r2SCAN run on Ag2GeSeS2 (No. 36) finished: enthalpy of formation = -0.28 eV per atom
r2SCAN run on CsYRu4Ge2As2 (No. 123) finished: enthalpy of formation = -0.62 eV per atom
r²SCAN+rVV10 run on Cd2SCl2 (0001) surface (No. 164) finished: ionization potential (semilocal DFT) = 7.08 eV, electron affinity χ from a semilocal functional = 4.64 eV
r²SCAN+rVV10 run on Pb2Hf2Ge11O30 (No. 162) finished: enthalpy of formation = -2.02 eV per atom
r²SCAN+rVV10 run on CsZr4N5 (No. 160) finished: compression modulus = 169 GPa
r2SCAN run on dolomite-type CaSn(BO3)2 finished: atomic volume = 11.0 Å³ per atom; vs measured: volume = 10.96 Å³/atom (diffraction)
r2SCAN run on YAsS (No. 64) finished: enthalpy of formation = -1.79 eV per atom
r²SCAN+rVV10 run on CrVO4-type TlPO4 (112) surface finished: specific surface energy = 0.87 J m⁻²
HSE06 run on Hg2GeSiP4 (I-4) finished: theoretical band-gap energy = 1.42 eV
HSE06 run on La2ScGaO6 (No. 14) finished: theoretical minimum direct band gap = 5.92 eV, theoretical fundamental gap including spin–orbit effects = 5.91 eV
r²SCAN+rVV10 run on Pt2BP7F24 (01-12) surface (No. 160) finished: specific surface energy = 0.10 J m⁻²
HSE06 run on AgIn7Ga8Al16O48 (No. 3) finished: magnetization M = 0.00 Bohr magnetons per atom
r2SCAN run on Ti5MoN6 (No. 123) finished: atomic volume = 9.6 Å³ per atom
r2SCAN run on Sc2AsP (No. 141) finished: atomic volume = 19.7 Å³ per atom
r²SCAN+U run on SrLaPrCo2ThO8 (No. 99) finished: modulus of rigidity = 69 GPa, Young's modulus (Y) = 178 GPa
r2SCAN run on La2RuAl3 (10-10) surface (No. 194) finished: work function = 2.68 eV
r2SCAN run on MnFe5Si4 (C2/m) finished: maximum on-site magnetic moment = 2.89 μ_B, Js = 0.00 T, modulus of the electron spin polarization P(EF) = 0.00 %, magnetic energy difference ΔE = E_other − EFM (lowest-energy other order) = -69 meV per magnetic atom
r2SCAN run on Ca2SnTe3 (No. 139) finished: r2SCAN electronic dielectric constant = 13.99
r²SCAN+rVV10 run on Cs2AgVSe4 (No. 70), elements: metals (remark: another defect is cheaper) finished: lowest antisite pair formation energy = 1.79 eV
TDDFT on the F centre (PBE0, in an embedded cluster) run on NaLiO (No. 129) finished: mean F-band absorption energy E_abs from time-dependent DFT = 4.24 eV, position of the lowest-energy component of the F-center band from time-dependent DFT = 3.99 eV, F-band splitting from TDDFT = 0.37 eV
PBEsol run on Li17Mg18Ni4 (001) surface (No. 139), no spin finished: work function = 2.99 eV
r²SCAN+rVV10 run on Bi2MgO6 (No. 136) finished: density = 7.88 g/cm^3, energy relative to competing phases = 13 meV atom⁻¹, E_coh = 4.12 eV per atom
HSE06 run on GaTaO4 (I41md) finished: theoretical band-gap energy = 4.03 eV; vs measured: GaTaO4 (P2/c): band gap = 4.61 eV (powder, diffuse reflectance)
r2SCAN run on Na2HgSiO4 (No. 7) finished: modulus of rigidity = 22 GPa, Young's modulus (Y) = 61 GPa